Formula; Symmetry; Case; Theory; Remark; Result; lab value
AgCu2In; P3m1, No. 156; -; PW91; -; volume 16.1 Å³/atom; -
LaAgO2; R-3m; -1% uniaxial strain along [0001]; PET-OMAD-S (machine-learned potential); without LO-TO splitting; highest zone-center phonon 564 cm-1; -
CdMg2O4Zn; P4/mmm, No. 123; -; PW91; without LO-TO splitting; highest zone-center phonon 549 cm-1; -
MgO3Zn2; P3m1, No. 156; under biaxial strain of -3% in the (0001) plane; DFT-PBEsol; -; volume 11.5 Å³/atom; -
MoS2; -; sheet; DFT-PBEsol; -; mean in-plane Young's modulus of the sheet 132.9 N/m; -
cubic InP; F-43m, No. 216; under biaxial strain of +2% in the (001) plane; DFT-PBEsol; without LO-TO splitting; highest zone-center phonon 293 cm-1; unstrained InP (zinc blende (B3), F-43m): highest zone-centre phonon 306.9 cm⁻¹ (confocal micro-Raman)
HfSe4Zr; C2/m, No. 12; +1.5% equibiaxial strain in (100), other strain components zero; r2SCAN+rVV10; -; "energy relative to the unstrained cell 5.071 meV/atom; mean in-plane stress, positive in tension 2.069 GPa"; -
Al3GaN4; P-4m2, No. 115; -3.6% equibiaxial strain in (110), other strain components zero; TASK; doubtful; hole mass (harmonic mean over directions) 0.788 m_e; -